DFT results

According to HSE06, tetragonal TaAu [P4/nmm] has a volume per atom of 18 Å³/atom. At the TM level, tetragonal Co2HfSi2 [I4/mmm] (under biaxial strain of +1.5% in the (100) plane) shows a volume per atom of 13 Å³/atom. At the PBEsol level, orthorhombic Mo2PtNi [Pmm2] shows a volume per atom of 14 Å³/atom. At the vdW-DF-cx level, tetragonal BaCu2Ga2 [I4/mmm] shows a volume per atom of 20 Å³/atom. According to PBE0-1/3, orthorhombic Cd3ZnTe4 [Amm2] (uniaxial [100] strain of -3%) has a volume per atom of 33 Å³/atom. At the r2SCAN level, monoclinic Na2CdSnSe2S2 [C2] shows a volume per atom of 28 Å³/atom. According to LDA, gamma-MoC [P-6m2] (under biaxial strain of +3% in the (10-10) plane) has a volume per atom of 10 Å³/atom. According to HISS, trigonal Pb2SnSSe2 [P-3m1] (under biaxial strain of +1% in the (10-10) plane) has a volume per atom of 28 Å³/atom. At the r2SCAN level, orthorhombic PbCd2S3 [Imm2] shows a volume per atom of 28 Å³/atom. According to r2SCAN, Cd4Hg2S4TeSe [P1] (+4.5% biaxial strain in the (001) plane) has a volume per atom of 29 Å³/atom. According to PET-MAD-S 1.6 (machine-learned potential), ZnTe [P6422] has a volume per atom of 26 Å³/atom. Experimentally, ZnTe (F-43m) has a volume of 28.22 Å³/atom (diffraction). At the GAM level, Ni3In2Se2 [R-3m] (at 8 GPa) shows a volume per atom of 16 Å³/atom. According to r2SCAN, cubic BaZn [Pm-3m] has a volume per atom of 34 Å³/atom. According to r2SCAN+D3(BJ)-ATM, tetragonal CsK4CuO2Se [P4/mmm] (uniaxial [001] strain of +1.5%) has a volume per atom of 29 Å³/atom. According to LDA, tetragonal CuBS2 [I-42d] has a volume per atom of 13 Å³/atom. At the r2SCAN+D3(BJ)-ATM level, tetragonal LaGe2TaO8 [I-4] shows a volume per atom of 11 Å³/atom. At the HSE06+D3(BJ) level, trigonal Hf2SnS2Se4 [P3m1] shows a volume per atom of 23 Å³/atom. According to PBEsol, rhombohedral Sn4SiGe3 [R3m] has a volume per atom of 28 Å³/atom. At the PBEsol level, trigonal CaMn2P2 [P-3m1] (uniaxial [0001] strain of -0.75%) shows a volume per atom of 16 Å³/atom. At the r2SCAN level, HfZrGe2O8 [I-4m2] (+1.5% biaxial strain in the (100) plane) shows a volume per atom of 12 Å³/atom. According to SevenNet-0 (machine-learned potential), orthorhombic CaB2S4 [Cccm] has a volume per atom of 18 Å³/atom. At the rev-vdW-DF2 level, orthorhombic Ca2BiSb2 [Immm] (under biaxial strain of -2.4% in the (100) plane) shows a volume per atom of 30 Å³/atom. According to PBEsol, orthorhombic CaLa2Al2 [Cmmm] has a volume per atom of 31 Å³/atom. At the WC level, ZnPbP2 [I-42d] shows a volume per atom of 24 Å³/atom.